DFT results

KLaS2 (potassium lanthanum sulfide) [R-3m], -3% [1-100] uniaxial strain
functional: PBEsol+D3
calculated energy band gap: 2.3 eV
experiment: KLaS2 (R-3m): band gap = 3.82 eV (doped, band edge in photoluminescence excitation)

HfZr2 [P6/mmm], -1% isotropic strain within the (0001) plane
functional: GGA-PBEsol
volume: 21 Å³/atom

blue gold (AuIn2)
functional: GGA-PBEsol
resistivity ρ at 300 K: 8 μΩ·cm
experiment: resistivity = 6.3 μΩ cm (273 K)

BaCa [Fd-3m], on the lattice of BaSr
functional: GGA-PBEsol
remark: doubtful: two programs disagree under PBEsol
resistivity ρ at 300 K: 81 μΩ·cm

PbCd5Se6 [C2/m]
functional: HSE
volume: 24 Å³/atom

HfSi4C5 [Cm], on the lattice of GeSi4C5
functional: HSE
calculated energy band gap: 0.0 eV

Mg2CdZn2Te5 [I-4m2]
functional: r²SCAN
minimum optical phonon frequency ω_min at the Γ point (imaginary modes negative): 34.14 cm^-1
isotropic average of the lattice thermal conductivity tensor at 300 K: 6.407 W m-1 K-1
basal-plane (⊥ c) lattice thermal conductivity at T = 300 K: 7.511 W m-1 K-1
average lattice thermal conductivity of the isotopically pure crystal at 300 K: 6.607 W m-1 K-1

LaAlTe2 [Pm]
functional: r²SCAN
electron effective mass m*: 0.42 m_e

Ag4TiTe4 [I-42m], -1.5% isotropic strain within the (110) plane
functional: GAM
strain energy per atom: 2.463 meV/atom
⟨σ_∥⟩ (tension positive): -0.661 GPa

TeAsCl [P3m1]
functional: r2SCAN+D3(BJ)
m_h* (harmonic average over directions): 0.853 m_e

Cd4TaNbN6 [C2]
functional: HISS
bulk modulus K: 130 GPa

CdP2 (cadmium diphosphide) [Pna2_1], -1% [010] uniaxial strain
functional: GGA-PBEsol
remark: without LO-TO splitting
maximum zone-center phonon frequency (no LO-TO splitting): 460 cm^-1
experiment: unstrained CdP2 (P43212): highest zone-centre phonon = 465.7 cm⁻¹ (single crystal, infrared reflectance)